First-principles data

Compound  Space group  System  Method  Remark  Theoretical band gap [eV]  experiment
LaCuTa2O7Cl  P4/mmm, No. 123  -  DFT (PBEsol)  -  0.00  -
MoP2  C2/m, No. 12  uniaxially strained by +2.4% along [001]  DFT-LDA  -  0.00  unstrained MoP2 (orthorhombic Cmc21): band gap 0 eV (metallic, no gap)
Ba2Mg4NiPt  Pm, No. 6  -  HSEsol  -  0.00  -
NbV7B8  C2, No. 5  +3% (001) biaxial strain, out-of-plane dimension fixed  DFT (PBEsol)  -  0.00  -
LiNiO6I  P312, No. 149  -  hybrid DFT (HSE06)  -  3.02  -
Ti3Ru3IrPt2Sn3  Imm2, No. 44  uniaxially strained by +2.25% along [100]  rev-vdW-DF2  -  0.00  -
Cr2Ru  Fd-3m, No. 227  pressurized to 4.5 GPa  hybrid DFT (HSE06)  -  0.00  -
MnNiSn  P63/mmc  -  hybrid DFT (HSE06)  -  0.00  -
AlAsSSe3  P1, No. 1  -  DFT (PBEsol)  -  0.58  -
NiPtOCl2  C2/c  -  revTPSS  -  0.49  -
NbVO5  P4/nmm, No. 129  -  DFT (PBEsol)  -  1.66  -
Cd2HgSe2Te  P3m1, No. 156  -  WC  -  0.00  -
FeIr4Ni4  I4/mmm  -  MS1  -  0.00  -
Na5CuN2  I4/mmm, No. 139  uniaxially strained by +1% along [001], zero transverse strain  DFT-LDA  -  0.00  -
delafossite CuInO2  R-3m  -1.5% uniaxial strain along [1-100]  hybrid DFT (HSE06)  -  1.70  -
Ni7Sn  P-6m2  -2.4% biaxial strain in the (0001) plane  DFT (PBEsol)  -  0.00  -
TaNbMn2Cr2  Imm2, No. 44  -  DFT (r2SCAN)  doubtful  0.00  -
W2RuPt  P4/mmm, No. 123  keeping the W2RuNi lattice  DFT (r2SCAN)  -  0.00  -
PbGe2Cl6  C2/m  -3% uniaxial strain along [100], other dimensions held  hybrid DFT (HSE06)  -  3.72  -
BaSrO2  P-3m1, No. 164  -  hybrid DFT (HSE06)  -  4.04  -
C7H8S  P21  at 2 GPa  DD-r2SCANH  -  6.05  -
Ga4SbAs3  P6_3mc, No. 186  keeping the Ga4SbP3 lattice  B3PW91  -  1.59  GaAs0.75Sb0.25 (alloy, F-43m): band gap 1.08 eV (film, 300 K, photoemission)
C8H20Cu2I2N4S4  P-1, No. 2  (010) plane strained biaxially by +1.5%  r2SCAN+D3(BJ)-ATM  -  2.22  -
SrCaAu2Pb2  P-3m1  -  DFT (r2SCAN)  -  0.00  -
Nb2Ag  P4/nmm, No. 129  -  DFT (r2SCAN)  -  0.00  -
TaS2  R-3m, No. 166  -  MS-PBEl  -  0.00  -
Y2SiMoO8  I-4, No. 82  -  hybrid DFT (HSE06)  -  3.85  -
La2MoO6  I-42m, No. 121  pressurized to 3 GPa  r2SCANh  -  4.68  La2MoO6 (I-42m) at ambient pressure: band gap 3.65 eV (powder, absorption edge from reflection spectrum)
ZrVFe3Co  R3m  on the lattice of ZrNbFe3Co  MS-PBEl  -  0.00  -
Cu3Ag  I4/mmm, No. 139  -  HISS  -  0.00  -
PdAuAg2Si6  P2, No. 3  -  DFT (r2SCAN)  -  0.00  -
K3Ba6Bi2SbO3  C2/m  -  HLE16  -  0.79  -